Computed values

Q: What does MS-B86bl give for cubic CsAsCl$_{6}$ in F$\bar{4}$3m, cubic (remark: doubtful)?
A: The hole mass (harmonic mean over directions) is 5.515 m_e.

Q: What does r2SCAN+rVV10 give for monoclinic TlH$_{2}$N in P2$_{1}$/m, monoclinic (biaxially strained by +1.5% in the (001) plane, cell otherwise fixed) (remark: doubtful: a control may not isolate what it is meant to, or may not be quite as described)?
A: The hole mass (harmonic mean over directions) is 0.811 m_e, the energy relative to the unstrained cell is 0.362 meV/atom and the mean in-plane stress, positive in tension is 0.631 GPa.

Task: estimate the r2SCAN+rVV10 result for triclinic C$_{10}$H$_{14}$O$_{4}$Pt in P$\bar{1}$, triclinic (biaxially strained by +1% in the (001) plane, cell otherwise fixed) (remark: doubtful).
Answer: hole mass (harmonic mean over directions) 2.356 m_e

Task: estimate the r2SCAN+D3(BJ) result for monoclinic PbH$_{3}$BCl$_{5}$NSi in P2$_{1}$/m, monoclinic.
Answer: hole mass (harmonic mean over directions) 3.238 m_e

Task: estimate the vdW-DF3-opt1 result for monoclinic TaBiBa$_{2}$O$_{6}$ (remark: doubtful).
Answer: hole mass (harmonic mean over directions) 0.415 m_e

Q: What does LDA give for trigonal Ga$_{2}$In$_{4}$Se$_{5}$S in P3m1, trigonal?
A: The hole mass (harmonic mean over directions) is 0.154 m_e.

Q: What does PBEsol give for CdZrSi2O7 in C2 (-4.5% uniaxial strain along [100]) (remark: doubtful)?
A: The hole mass (harmonic mean over directions) is 1.936 m_e.

Q: What does MGGAC give for triclinic C$_{15}$H$_{26}$O$_{3}$S in P1, triclinic (at 1 GPa) (remark: doubtful: the cell may not be fully relaxed)?
A: The hole mass (harmonic mean over directions) is 4.145 m_e.

Task: estimate the LDA result for Sr2ZrPbO6 in R3 (remark: doubtful).
Answer: hole mass (harmonic mean over directions) 1.127 m_e

Task: estimate the LDA result for beta-cristobalite SiO$_{2}$ in I$\bar{4}$2d, tetragonal (under +2.25% shear between [100] and [001]) (remark: doubtful).
Answer: hole mass (harmonic mean over directions) 2.420 m_e

Q: What does LDA give for tetragonal GaAl$_{4}$As$_{5}$ in I$\bar{4}$, tetragonal?
A: The hole mass (harmonic mean over directions) is 0.207 m_e.

Task: estimate the PBEsol result for orthorhombic AgLi$_{2}$NaI$_{4}$ in Ama2, orthorhombic.
Answer: hole mass (harmonic mean over directions) 0.758 m_e, shear modulus (Hill average) 3.44 GPa, Young's modulus (Hill average) 9.67 GPa, highest zone-centre vibration of the computed cell 311.1 cm⁻¹, energy relative to the I-42m order -0.885 meV/atom and Poisson's ratio (Hill average) 0.405

Q: What does GFN1-xTB (tight binding) give for Cu4CdHgI8 in Amm2?
A: The hole mass (harmonic mean over directions) is 1.012 m_e, the shear modulus (Hill average) is 11.39 GPa, the Young's modulus (Hill average) is 28.71 GPa, the Poisson's ratio (Hill average) is 0.261 and the longitudinal speed of sound in a polycrystal is 2.495 km/s.

Q: What does LDA give for monoclinic Al$_{8}$N$_{2}$AsP$_{3}$Sb$_{2}$ in C2, monoclinic?
A: The hole mass (harmonic mean over directions) is 0.799 m_e.

Task: estimate the r²SCAN result for LiSn2Cl5 in P1 (+3% biaxial strain in the (001) plane).
Answer: hole mass (harmonic mean over directions) 1.083 m_e

Q: What does PBEsol give for tetragonal Zn$_{4}$BeS$_{3}$Se$_{2}$ in I$\bar{4}$m2, tetragonal?
A: The hole mass (harmonic mean over directions) is 0.359 m_e, the shear modulus (Hill average) is 36.31 GPa, the Young's modulus (Hill average) is 93.51 GPa, the elastic constant C11 is 129.4 GPa and the elastic constant C12 is 30.27 GPa.

Task: estimate the PBEsol result for tetragonal CdTe in P4$_{2}$/mnm, tetragonal (under +2.25% shear between [001] and [110]).
Answer: hole mass (harmonic mean over directions) 0.198 m_e, energy relative to the unstrained cell 0.500 meV/atom and shear stress 0.238 GPa
In the lab, unstrained CdTe (F-43m) shows a hole mass of 0.72 mₑ (of the heavy hole).

Task: estimate the HSE06 result for Ba4CdO5 in I4/m (remark: doubtful).
Answer: hole mass (harmonic mean over directions) 2.061 m_e

Q: What does PBEsol give for rhombohedral Lu$_{2}$MgSiO$_{6}$ in R$\bar{3}$, rhombohedral (remark: doubtful)?
A: The hole mass (harmonic mean over directions) is 2.197 m_e.

Task: estimate the optB88-vdW result for rhombohedral P$_{2}$Te$_{2}$S in R$\bar{3}$m, rhombohedral.
Answer: hole mass (harmonic mean over directions) 0.255 m_e

Q: What does PBEsol give for monoclinic Al$_{4}$GaBP$_{6}$ in Cm, monoclinic (+1% [010] uniaxial strain)?
A: The hole mass (harmonic mean over directions) is 0.374 m_e, the energy relative to the unstrained cell is 0.763 meV/atom and the uniaxial stress, positive in tension is 1.321 GPa.

Task: estimate the PBEsol result for a 2D sheet of ScSbSe$_{3}$.
Answer: hole mass (harmonic mean over directions) 0.374 m_e

Task: estimate the rev-vdW-DF2 result for trigonal W$_{2}$Se$_{3}$Te in P3m1, trigonal.
Answer: hole mass (harmonic mean over directions) 1.048 m_e

Task: estimate the PBEsol+SOC result for CsNiIrCl6 in P312 (remark: doubtful).
Answer: hole mass (harmonic mean over directions) 7.276 m_e